Pb2TiO4 (P42/mbc) was studied in vdW-DF3-opt2, where its calculated band gap equals 1.71 eV.
Within r²SCAN+rVV10, InGa$_3$Te$_4$ (P3m1, #156) is found to have a volume per atom of 31.7 Å³ per atom.
Within DFT (r2SCAN), CsBa$_2$W$_2$ReO$_{12}$ (C2/c, #15) is found to have a ΔH$_f$ of -2.59 eV/atom.
HfFeAl (Cmcm, #63) was studied in DFT (r2SCAN), where its B$_0$ equals 133 GPa.
alpha-PbO2-type GeO2 (Pbcn) was studied in r²SCAN+rVV10, where its B$_0$ equals 269 GPa. Measurements on it find a bulk modulus of 256 GPa (powder, diamond-anvil X-ray diffraction).
A (0001) slab of Mg$_2$MoB$_4$ (R$\bar{3}$m, #166) was studied in DFT (LDA), where its workfunction equals 4.51 eV.
Within DFT (r2SCAN), a (01$\bar{1}$2) slab of Mg$_{13}$AlTe$_7$Se$_7$ (R3, #146) is found to have an E$_{surf}$ of 0.47 J/m².
A (101) slab of La$_{10}$C$_2$O$_3$N$_5$ (C2/m, #12) was studied in r²SCAN+rVV10, where its workfunction equals 2.21 eV.
Within DFT (r2SCAN), InSn$_2$(PO$_4$)$_2$F$_5$ (P2$_1$/c, #14) is found to have a volume per atom of 14.6 Å³ per atom.
NaY$_2$Al$_7$C$_7$ (P$\bar{6}$m2, #187) was studied in DFT (r2SCAN), where its volume per atom equals 12.8 Å³ per atom.
Within DFT (r2SCAN), Ba$_{23}$PbSb$_8$(BO$_3$)$_8$ (P3m1, #156) is found to have a magnetization M of 0.00 Bohr magnetons per atom.
CuCr$_2$O$_7$ (P2$_1$, #4) was studied in r²SCAN+U+rVV10, where its B$_0$ equals 22 GPa.
LiRhCdSn (F-43m) was studied in r²SCAN+rVV10, where its shear modulus of elasticity equals 39 GPa and its modulus of elasticity equals 104 GPa.
Within derived from HSE06, and from the study of a defect (r²SCAN, against HSE06's band edges), a Cr dopant on an Y site in YBiO$_4$ (P2/c, #13) is found to have a depth of the Cr acceptor level from the nearest band edge of 0.07 eV.
The (311) surface of YRh2 (Fd-3m) was studied in DFT (r2SCAN), where its r2SCAN molecular adsorption energy of N$_2$ equals -1.39 eV.
In$_2$S (R$\bar{3}$m, #166) was studied in r²SCAN+rVV10, where its ρ$_{calc}$ equals 5.89 g/cm3, its formation energy ΔE$_{cp}$ relative to the most competing phases equals 84 meV per atom, its cohesive energy equals 3.18 eV/atom and its electronic DOS g(E$_F$) equals 0.29 per eV per atom. When In2S (phase not stated) is measured, the density is 5.87 g/cm³.
CaBe$_5$N$_4$ (I$\bar{4}$, #82) was studied in DFT (r2SCAN), where its B$_0$ equals 195 GPa.
Within HSEsol, Tl2Mg7Zn15Te24 (P1) is found to have a calculated band gap of 0.81 eV.
Within r²SCAN+rVV10, the (100) surface of In7SiCAs7S32 (P1) (remark: may be polar) is found to have an E$_{surf}$ of 0.42 J/m².
Hf3Re2In (P4/mmm) was studied in DFT (r2SCAN), where its ΔH$_f$ equals -0.40 eV/atom.
Within r²SCAN+U, Ni$_8$Cr$_2$O$_{11}$ (P$\bar{1}$, #2) is found to have a maximum magnetic moment on an individual atom of 2.47 Bohr magnetons and a magnetic energy difference ΔE = E$_{other}$ − E$_{FM}$ (lowest-energy other order) of -68 meV per magnetic atom.
Within r²SCAN+rVV10, Cu$_6$Te$_3$S (R3c, #161) is found to have a ρ$_{calc}$ of 7.13 g/cm3, a formation energy ΔE$_{cp}$ relative to the most competing phases of 57 meV per atom, a cohesive energy of 3.60 eV/atom and an electronic DOS g(E$_F$) of 0.32 per eV per atom.
LaThB$_4$C$_2$ (R$\bar{3}$m, #166) was studied in DFT (r2SCAN), where its B$_0$ equals 160 GPa.
A (100) slab of ZnAu$_2$SnS$_4$ (I$\bar{4}$, #82) was studied in r²SCAN+rVV10 (remark: perhaps lowered by a distortion), where its E$_{surf}$ equals 0.38 J/m².
Within DFT (r2SCAN), PbMg$_{39}$O$_{40}$ (Fmmm, #69) is found to have a ρ$_{calc}$ of 3.93 g/cm3, a formation energy ΔE$_{cp}$ relative to the most competing phases of 50 meV per atom and a cohesive energy of 5.18 eV/atom.
Within r²SCAN+U, MnFeSnSb$_2$(PO$_4$)$_6$ (P1, #1) (remark: the magnetic order is undecided) is found to have a maximum magnetic moment on an individual atom of 4.17 Bohr magnetons, a μ_0M_s of 0.03 T and a magnetic energy difference ΔE = E$_{other}$ − E$_{FM}$ (lowest-energy other order) of -3 meV per magnetic atom.
AgTaO$_3$ (R$\bar{3}$c, #167) was studied in hybrid DFT (HSE06), where its volume per atom equals 12.2 Å³ per atom. Measurements on AgTaO3 (R3c) find a volume of 12.10 Å³/atom (diffraction).
Within r²SCAN+U, Cu$_2$O (Pn$\bar{3}$m, #224) is found to have a calculated band gap of 0.96 eV. In experiments on it, the band gap is 2.1 eV (direct).
Bi$_2$O$_3$ (P$\bar{4}$2$_1$c, #114) was studied in DFT (r2SCAN), where its magnetization M equals 0.00 Bohr magnetons per atom.
Within GW (G₀W₀@r²SCAN), LiVO$_2$(OH)$_2$ (P2$_1$, #4) is found to have a calculated band gap of 6.75 eV.
Within DFT (r2SCAN), Li2NbF6 (P-31m) is found to have a shear modulus of elasticity of 32 GPa and a modulus of elasticity of 82 GPa.
Within DFT (r2SCAN), a (001) slab of Hf$_4$AsN$_4$Te (Pmmm, #47) is found to have a workfunction of 5.42 eV.